Fe(CH6N3)2(SO4)2F (C2/c): theory against experiment

Volume: calculated: r²SCAN+rVV10 9.35 Å³/atom | lab: 9.69 Å³/atom (293 K, diffraction)